Calculated properties

Q: What does r²SCAN give for TaVW2 in P2/m (on the lattice of TaNbW2)?
A: The bulk resistivity at room temperature is 14 μΩ·cm.

Q: What does LDA give for MoAs in #63?
A: The density of states within about 0.2 eV of the Fermi energy is 0.901 states/eV per atom and the average electron speed at the Fermi level is 4.048 10⁵ m/s.

Q: What does AM05 give for NiCo2Al3 in #123?
A: The formation energy from the elements is -0.6 eV atom⁻¹.

Q: What does PET-OMAD-S (machine-learned potential) give for Cu2CdIn2Se3S2 in #8?
A: The bulk elastic modulus is 62 GPa.

Task: estimate the v2-sregTM result for ordered NbS0.75Se1.25 in #156.
Answer: theoretical energy band gap 0.0 eV

Task: estimate the r²SCAN result for Ta2VCo in #71 (remark: doubtful).
Answer: atomic volume 15 Å^3/atom

Q: What does BEEF-vdW give for Sr2Li2HfSe5 in C2/m?
A: The formation energy from the elements is -1.6 eV atom⁻¹.

Q: What does HSE06 give for ordered Mg0.5Zn0.5Sc in #225?
A: The bulk elastic modulus is 63 GPa.

Task: estimate the QSGW result for ScGa2AlO6 in #148.
Answer: theoretical lowest direct band-gap energy E_dir 7.338 eV

Task: estimate the PBEsol result for ScAg2Ga in P4/mmm (on the lattice of ScPd2Ga).
Answer: resistivity–mean free path product in the basal plane 11.01 10⁻¹⁶ Ω m² and bulk resistivity × MFP, c direction 15.50 10⁻¹⁶ Ω m²

Q: What does r²SCAN give for Nb4Rh4Bi3Sb in P-43m?
A: The mass per unit volume is 10.25 g/cc, the mean nearest-neighbor separation is 2.685 Å, the a-axis lattice constant is 6.284 Å, the average distance between Sb and its 4 nearest neighbours is 2.609 Å and the average distance between Bi and its 4 nearest neighbours is 2.760 Å.

Q: What does r²SCAN give for PbCdSSe in C2/m?
A: The harmonic mean of the directional hole effective masses is 0.521 m0.

Task: estimate the PBEsol result for Zn3AsCl2I in #6 (remark: doubtful).
Answer: static dielectric constant ε0 9

Task: estimate the r²SCAN result for ScNaF4 in #123.
Answer: mass per unit volume 3.471 g/cc, mean nearest-neighbor separation 2.181 Å, a-axis lattice constant 3.579 Å, c 5.375 Å and mean distance d_avg of the 8 nearest atoms from the Na site 2.331 Å

Q: What does r2SCAN+D3(BJ) give for Fr2NaBiH2F4 in #139?
A: The average electron effective mass is 0.67 m0.

Q: What does LDA give for K4GaBr5 in I4 (+3% biaxial strain in the (001) plane)?
A: The atomic volume is 33 Å^3/atom.

Task: estimate the r2SCAN+rVV10 result for MnTe2 in P63/mmc (remark: not the ground state).
Answer: density of states within about 0.2 eV of the Fermi energy 0.408 states/eV per atom, electron spin polarization in an energy window around EF 35.84 % and largest local spin magnetic moment μ_spin 3.819 μ_B
Measurements on MnTe2 (pyrite, Pa-3) find an ordered moment of 5 μB (for Mn).

Task: estimate the PET-MAD-S 1.6 (machine-learned potential) result for Mg2Cd4SeTe5 in P3m1.
Answer: lowest optical phonon frequency at Γ (imaginary shown as negative) 17.15 cm^-1

Q: What does r²SCAN give for SrAlInSnO6 in #146 (+1% biaxial strain parallel to (11-20))?
A: The lowest optical phonon frequency at Γ (imaginary shown as negative) is 98.73 cm^-1, the mean electronic dielectric constant ε∞ is 3.197 and the mean long-wavelength refractive index is 1.788.

Q: What does PBEsol give for Y3AsTe2 in #164?
A: The formation energy from the elements is -1.5 eV atom⁻¹.

Q: What does HISS give for SrSn4Se5 in #71 (-2% uniaxial deformation along [010])?
A: The atomic volume is 28 Å^3/atom.

Q: What does rev-vdW-DF2+U give for CuSiO3 in #51 (-3% uniaxial deformation along [010]) (remark: not the ground state)?
A: The magnetic moment is 0.2 Bohr magnetons per atom.

Q: What does PBEsol give for Ba2Zn3 in #71 (keeping the Ca2Zn3 lattice)?
A: The electron-phonon coupling constant λ is 0.738 and the electronic mean free path ℓ at room temperature is 3.589 nm.

Task: estimate the SOGGA result for VCo3Ga2 in #123.
Answer: bulk elastic modulus 221 GPa

Q: What does RPA@r2SCAN give for Al2CTe in #115?
A: The formation energy from the elements is -0.2 eV atom⁻¹.

Q: What does rMS-RPBEl give for AgHfZn4 in #191 (remark: doubtful: it includes the strain energy of another functional's geometry)?
A: The formation energy from the elements is -0.1 eV atom⁻¹.

Q: What does PET-MAD-S 1.6 (machine-learned potential) give for Zr6PdSi2 in #189 (remark: without LO-TO splitting)?
A: The highest-frequency Γ mode without LO–TO splitting is 303 cm^-1.

Q: What does r²SCAN give for antifluorite Rb2O?
A: The atomic volume is 26 Å^3/atom.
In the lab, it shows a volume of 25.52 Å³/atom (diffraction).

Q: What does GLLB-SC give for Hf2SnSSe5 in P3m1?
A: The harmonic mean of the directional hole effective masses is 0.333 m0.

Task: estimate the HSE06 result for Sr2FeO2F2 in #139 (remark: doubtful).
Answer: theoretical energy band gap 2.0 eV

Task: estimate the SCAN+rVV10 result for CuPt3 in #123.
Answer: atomic volume 14 Å^3/atom

Task: estimate the r²SCAN result for Nb2Ni3RhAl6 in #107 (at p = 10 GPa).
Answer: density of states within about 0.4 eV of the Fermi energy 0.431 states/eV per atom